First-principles data

We ran PBE+D3(BJ) on wurtzite GaAs [P63mc] (+3% biaxial strain in the (0001) plane) (remark: without LO-TO splitting) and found that its ω_max(Γ) is 254 cm-1. In experiments on GaAs (P63mc), the highest zone-centre phonon is 267 cm⁻¹ (nanostructure, Raman scattering at room temperature).